Q: What does DFT-PBEsol give for TaMoRhCo intermetallic (space group No. 69)?
A: The density of states within about 0.4 eV of the Fermi energy is 0.864 states/eV per atom, the G_H is 88.52 GPa, the VRH-averaged elastic modulus E is 239.2 GPa, the Γ-point frequency of the computational cell's topmost phonon branch is 259.5 cm⁻¹, the ΔE_mix vs. Pmmm Mo2RhCo and Pmmm Ta2RhCo is -12.46 meV atom⁻¹ and the Poisson's ratio from the Hill-averaged bulk and shear moduli is 0.351.

Q: What does rev-vdW-DF2 give for an In dopant on a Sn site (next to 3 Ge and 1 Si) in SnGe4Si (space group No. 6) (1 out of 4)?
A: The density of states within about 0.4 eV of the Fermi energy is 0.128 states/eV per atom.

Task: estimate the DFT-r2SCAN result for a neutral P-on-As antisite defect (site 3 of 3) in TaNb5As3P3 (space group No. 44) (48 atoms/cell).
Answer: density of states within about 0.4 eV of the Fermi energy 0.237 states/eV per atom

Q: What does DFT-PBEsol give for a neutral Ni-on-Pd antisite (next to 4 Ni, 4 Pd and 4 Sn) in Pd3Ni3Sn2 (space group Pmmm) (32-atom cell)?
A: The density of states within about 0.4 eV of the Fermi energy is 0.753 states/eV per atom.

Q: What does DFT-PBEsol give for a C dopant on an O site (3-fold site) in CaPt2AuO6 (calcium platinum gold oxide) (space group No. 12) (1 out of 18)?
A: The density of states within about 0.4 eV of the Fermi energy is 0.295 states/eV per atom.

Task: estimate the DFT (LDA) result for Sn substituting for Ga in Zr6CuGa2 (space group P31m) (1 in 12).
Answer: density of states within about 0.4 eV of the Fermi energy 1.143 states/eV per atom

Q: What does rev-vdW-DF2 give for a Pb dopant on a Mg site (site 1 of 5) in Mg12In3Bi intermetallic (space group No. 123) (1 out of 24)?
A: The density of states within about 0.4 eV of the Fermi energy is 0.391 states/eV per atom.

Q: What does r2SCAN+D3(BJ) give for a Sn dopant on a Mg site in MgRhSb (magnesium rhodium antimonide) (space group No. 216) (1 out of 8)?
A: The density of states within about 0.4 eV of the Fermi energy is 0.526 states/eV per atom.

Task: estimate the DFT-PBEsol result for a neutral Ti-on-Mo antisite defect (next to 6 Mo and 2 Ti) in TiMo8 intermetallic (space group No. 139) (27 atoms/cell).
Answer: density of states within about 0.4 eV of the Fermi energy 0.616 states/eV per atom

Task: estimate the HISS result for a Co dopant on a Fe site in L12 Fe3Pt (1 out of 24) (remark: doubtful: the cell isn't fully relaxed).
Answer: density of states within about 0.4 eV of the Fermi energy 0.306 states/eV per atom, spin polarization ratio near the Fermi energy -38.27 %, total spin moment per cell 77.64 μB and maximum atom-resolved spin moment 3.534 μB

Q: What does r2SCAN+rVV10 give for a neutral Ni-on-Pt antisite defect in Fe2CoPt2Ni3 intermetallic (space group No. 99) (32 atoms/cell)?
A: The density of states within about 0.4 eV of the Fermi energy is 0.631 states/eV per atom, the spin polarization ratio near the Fermi energy is -51.29 %, the total spin moment per cell is 44.86 μB and the maximum atom-resolved spin moment is 3.312 μB.

Task: estimate the SCAN+rVV10 result for Hf5BN4 (space group No. 87).
Answer: density of states within about 0.4 eV of the Fermi energy 0.238 states/eV per atom

Task: estimate the DFT-PBEsol result for a neutral Mo vacancy (site 2 of 5) in WMo11 (space group Immm) (24-atom cell).
Answer: density of states within about 0.4 eV of the Fermi energy 0.678 states/eV per atom

Q: What does DFT-HSE06 give for ScFeGe (space group P4/nmm)?
A: The density of states within about 0.4 eV of the Fermi energy is 0.345 states/eV per atom, the spin polarization ratio near the Fermi energy is -43.67 % and the maximum atom-resolved spin moment is 2.987 μB.
Measurements on ScFeGe (hexagonal Fe2P-type, P-62m) find an ordered moment of 0.53 μB (single crystal, for Fe, 4 K, single-crystal neutron diffraction).

Task: estimate the N12-SX result for In substituting for W in TiW2NbSe8 (space group P-6m2) (12.5% In).
Answer: density of states within about 0.4 eV of the Fermi energy 0.305 states/eV per atom

Q: What does DFT-PBEsol give for a Mn dopant on a Co site in Fe4CoAl5 intermetallic (space group No. 123) (1 out of 4)?
A: The density of states within about 0.4 eV of the Fermi energy is 1.003 states/eV per atom, the spin polarization ratio near the Fermi energy is -53.98 %, the total spin moment per cell is 12.72 μB and the maximum atom-resolved spin moment is 2.166 μB.